Simulation summary

## molybdic oxide in P63, hexagonal
HSE06 results
ion-clamped dielectric constant: 4.90
wavenumber of the lowest optical phonon at the Γ point: 150 1/cm
highest phonon frequency at Γ with the non-analytical term correction: 1027 1/cm
expt.: MoO3 (Pnma): electronic permittivity = 5.31

## RbTlEr4Ta2W4O24 in P21
PBE0 results
ion-clamped dielectric constant: 2.66

## silver metavanadate in Pm, monoclinic
r2SCAN+U results
ion-clamped dielectric constant: 5.65
frequency of the lowest-lying optical mode: 59 1/cm
highest phonon frequency at Γ with the non-analytical term correction: 922 1/cm
largest principal refractive index: 2.45
largest principal Born effective charge of V: 6.40 e

## ScNb3O6 in P6322
r2SCAN results
ion-clamped dielectric constant: 9.00
wavenumber of the lowest optical phonon at the Γ point: 80 1/cm
highest phonon frequency at Γ with the non-analytical term correction: 722 1/cm

## calcium pyroborate in P21/c, monoclinic
r2SCAN results
ion-clamped dielectric constant: 2.75
frequency of the lowest-lying optical mode: 81 1/cm
highest phonon frequency at Γ with the non-analytical term correction: 1496 1/cm
1/ε∞ − 1/ε_0: 0.223

## V7SbO20 in P1, triclinic
r2SCAN results
ion-clamped dielectric constant: 5.56

## CaNaBr5 in Pnma, orthorhombic
HSEsol results
ion-clamped dielectric constant: 3.59
wavenumber of the lowest optical phonon at the Γ point: 16 1/cm
highest phonon frequency at Γ with the non-analytical term correction: 252 1/cm

## TiGaAcSrO6 in F-43m, cubic
PBE0 results
ion-clamped dielectric constant: 4.46
wavenumber of the lowest optical phonon at the Γ point: -80 1/cm
highest phonon frequency at Γ with the non-analytical term correction: 813 1/cm

## HgSi2O5 in P-1
r2SCAN0 results
ion-clamped dielectric constant: 2.50
wavenumber of the lowest optical phonon at the Γ point: 23 1/cm
highest phonon frequency at Γ with the non-analytical term correction: 1219 1/cm

## K2AgAuS2 in P21/c
r2SCANh results
ion-clamped dielectric constant: 3.64
wavenumber of the lowest optical phonon at the Γ point: 22 1/cm
highest phonon frequency at Γ with the non-analytical term correction: 352 1/cm

## NiBa4O5 in P4/nmm, tetragonal
HSE06, on the structure from r2SCAN+U results
ion-clamped dielectric constant: 3.86

## V5Ta3O20 in P4, tetragonal
r2SCAN+U results
ion-clamped dielectric constant: 5.19
frequency of the lowest-lying optical mode: 37 1/cm
highest phonon frequency at Γ with the non-analytical term correction: 1043 1/cm
largest principal refractive index: 2.38
largest principal Born effective charge of V: 9.09 e

## ZrMo4O14 in P-1
r2SCAN results
ion-clamped dielectric constant: 5.25

## HfPb2O4 in Pbam, orthorhombic
B3LYP results
ion-clamped dielectric constant: 4.57
wavenumber of the lowest optical phonon at the Γ point: 41 1/cm
highest phonon frequency at Γ with the non-analytical term correction: 643 1/cm

## InPbCaNaSe4 in Imma, orthorhombic
r2SCAN results
ion-clamped dielectric constant: 11.23
frequency of the lowest-lying optical mode: 15 1/cm
highest phonon frequency at Γ with the non-analytical term correction: 234 1/cm
largest principal refractive index: 3.51
average Born effective charge of In: 5.64 e

## ordered Ge0.5Si0.5As in Cm, monoclinic
r2SCAN results
ion-clamped dielectric constant: 9.54
wavenumber of the lowest optical phonon at the Γ point: 59 1/cm
highest phonon frequency at Γ with the non-analytical term correction: 503 1/cm
largest eigenvalue of the static dielectric tensor: 11.9

## titania in Pbcn, orthorhombic
HSE06 results
ion-clamped dielectric constant: 5.98
wavenumber of the lowest optical phonon at the Γ point: 40 1/cm
highest phonon frequency at Γ with the non-analytical term correction: 856 1/cm
expt.: TiO2 (rutile, P42/mnm): electronic permittivity = 7.37 (weighted mean over directions)

## LaTaO4 in Pbca
r2SCANh results
ion-clamped dielectric constant: 4.42
wavenumber of the lowest optical phonon at the Γ point: -88 1/cm
highest phonon frequency at Γ with the non-analytical term correction: 928 1/cm
expt.: LaTaO4 (monoclinic P21/c): electronic permittivity = 4.63 (ceramic, 300 K, infrared reflectivity fit)

## Mg5WC4 in Pmmn
r2SCANh results
ion-clamped dielectric constant: 7.46
wavenumber of the lowest optical phonon at the Γ point: 124 1/cm
highest phonon frequency at Γ with the non-analytical term correction: 849 1/cm

## BeZn3Se4 in P-43m, cubic
B3LYP results
ion-clamped dielectric constant: 5.98
wavenumber of the lowest optical phonon at the Γ point: 78 1/cm
highest phonon frequency at Γ with the non-analytical term correction: 446 1/cm

## BeCrO4 in I-4
r2SCAN+U results
ion-clamped dielectric constant: 3.12
wavenumber of the lowest optical phonon at the Γ point: 111 1/cm
highest phonon frequency at Γ with the non-analytical term correction: 1067 1/cm

## tribasic sodium phosphate in Pmn21, orthorhombic
r2SCAN results
ion-clamped dielectric constant: 2.17
wavenumber of the lowest optical phonon at the Γ point: 80 1/cm
highest phonon frequency at Γ with the non-analytical term correction: 1095 1/cm
mean polar phonon frequency: 263 1/cm

## W2NdPrN6 in Pc, monoclinic
r2SCANh results
ion-clamped dielectric constant: 10.39
wavenumber of the lowest optical phonon at the Γ point: 82 1/cm
highest phonon frequency at Γ with the non-analytical term correction: 1000 1/cm

## zinc tantalate in R3, rhombohedral
HSEsol results
ion-clamped dielectric constant: 4.60
wavenumber of the lowest optical phonon at the Γ point: 110 1/cm
highest phonon frequency at Γ with the non-analytical term correction: 986 1/cm

## beta-zinc molybdate
r2SCANh results
ion-clamped dielectric constant: 5.05
wavenumber of the lowest optical phonon at the Γ point: 91 1/cm
highest phonon frequency at Γ with the non-analytical term correction: 928 1/cm

## Li3AgNb4O12 in Im-3
HSE06 results
ion-clamped dielectric constant: 5.47
wavenumber of the lowest optical phonon at the Γ point: -171 1/cm
highest phonon frequency at Γ with the non-analytical term correction: 872 1/cm

## Ti4CdBa3O12 in Im-3m, cubic
HSE06 results
ion-clamped dielectric constant: 5.56
wavenumber of the lowest optical phonon at the Γ point: -194 1/cm
highest phonon frequency at Γ with the non-analytical term correction: 767 1/cm

## Si19As6H6F4 in P3, trigonal
r2SCAN results
ion-clamped dielectric constant: 6.98
wavenumber of the lowest optical phonon at the Γ point: 42 1/cm
highest phonon frequency at Γ with the non-analytical term correction: 2230 1/cm
1/ε∞ − 1/ε_0: 0.0131

## ordered W0.5Mo0.5O3 in P21/c, monoclinic
r2SCAN results
ion-clamped dielectric constant: 5.44
wavenumber of the lowest optical phonon at the Γ point: 39 1/cm
highest phonon frequency at Γ with the non-analytical term correction: 1050 1/cm
mean polar phonon frequency: 88 1/cm

## ordered Ba0.25Sr0.75MnO3 in R-3m, rhombohedral
HSE06, on the structure from r2SCAN+U results
ion-clamped dielectric constant: 7.59

## BiNiO3 in P-1
HSE06, on the structure from r2SCAN+U results
ion-clamped dielectric constant: 6.69

## cesium aluminate in Fd-3m, cubic
r2SCANh results
ion-clamped dielectric constant: 3.01
wavenumber of the lowest optical phonon at the Γ point: 73 1/cm
highest phonon frequency at Γ with the non-analytical term correction: 934 1/cm